First-principles data

V3In [Pm-3n, #223] (at the lattice parameters of Ta3In) was studied in LDA, where its magnetic moment per atom equals 0.34 μ_B/atom.
Within PBEsol, CaGaPO [P3m1, #156] is found to have an atomic volume of 17.5 A^3/atom.
Within PBEsol, BaGa3Mg [I4mm, #107] is found to have an electronic DOS in a window of about ±0.2 eV centered on the Fermi energy of 0.435 states/eV per atom.
Within PBEsol, Hf2Mo [P4/mmm, #123] is found to have a ρλ along the c-axis of 15.95 10⁻¹⁶ Ω m².
NbCuNi6 [Cmmm, #65] was studied in PBEsol, where its electronic DOS in a window of about ±0.2 eV centered on the Fermi energy equals 1.084 states/eV per atom.
HfTiCo2W2 [Imm2] was studied in TASK, where its electronic DOS in a window of about ±0.2 eV centered on the Fermi energy equals 1.052 states/eV per atom.
Au3Pd2In [P-6m2, #187] was studied in AM05, where its electronic DOS in a window of about ±0.2 eV centered on the Fermi energy equals 0.392 states/eV per atom.
Within r2SCAN, SnGeTiO6 [P312, #149] is found to have a ΔE_f of -2.28 eV atom⁻¹.
Within PBEsol+D3(BJ)-ATM, KNaYScTe4 [P2/m, #10] (remark: doubtful) is found to have a static dielectric constant ε_0 of 17.2.
Within r2SCAN, Ta2Al3 [Fdd2, #43] is found to have a ΔE_f of -0.26 eV atom⁻¹. Experiment gives Ta2Al3 (phase not stated) a formation enthalpy of -94.6 kJ/mol, or -0.196 eV/atom (298 K, Knudsen effusion mass spectrometry).
Within HISS, Cu2Ga2Ge [P-3m1, #164] (at the lattice parameters of Rh2Ga2Ge) is found to have an electronic DOS in a window of about ±0.2 eV centered on the Fermi energy of 0.264 states/eV per atom.
SrB2C2 [P4/mbm, #127] was studied in r2SCAN, where its theoretical density equals 3.716 g/cm3, its average nearest-neighbor distance ⟨d_NN⟩ equals 1.809 Å, its lattice constant a equals 5.391 Å, its cell length c equals 4.098 Å and its average distance from the Sr site to its 16 nearest neighbors equals 2.903 Å.
Y2C3N6 [C2/m, #12] (-1.5% isotropic strain within the (001) plane) was studied in HISS, where its atomic volume equals 12.3 A^3/atom.
Within r²SCAN+SOC, PdAgSn4 [P4/mmm, #123] is found to have a calculated band gap of 0.00 eV.
Within r2SCAN, Ga3B2P5 [Imm2] is found to have an electron band mass of 0.31 m0.
Within r2SCAN, ZrO2 [C2/m, #12] (at the lattice parameters of SnO2) is found to have a static dielectric constant ε_0 of 14.2. When ZrO2 (phase not stated) is measured, the static permittivity is 25 (gate dielectric).
Within LDA, NaLiTe [P4/nmm, #129] (remark: without LO-TO splitting) is found to have a highest phonon wavenumber at q = 0 (without LO–TO splitting) of 374 1/cm.
Within optB88-vdW, MgTe [F-43m] is found to have an atomic volume of 34.6 A^3/atom. As measured, MgTe (P63mc) has a volume of 32.42 Å³/atom (diffraction).
Within optB86b-vdW, HfNbMoN3 [P312, #149] is found to have a ΔE_f of -1.17 eV atom⁻¹.
Within HSE06, LiInSeTe [R3m, #160] is found to have a calculated min. direct gap of 1.833 eV.
Within MS-PBEl, VW [Cmmm, #65] is found to have an atomic volume of 14.6 A^3/atom.
Within rev-vdW-DF2, B3AlPSb3 [R3m, #160] (remark: doubtful: it includes the strain energy of another functional's geometry) is found to have a ΔE_f of 0.37 eV atom⁻¹.
Within r2SCAN, Bi2O2Se [I4/mmm, #139] (under an applied pressure of 10 GPa) is found to have a calculated min. direct gap of 1.939 eV.
Si4Ge3Sn [Cm, #8] (-2% isotropic strain within the (001) plane) was studied in r2SCAN (remark: without LO-TO splitting), where its highest phonon wavenumber at q = 0 (without LO–TO splitting) equals 508 1/cm.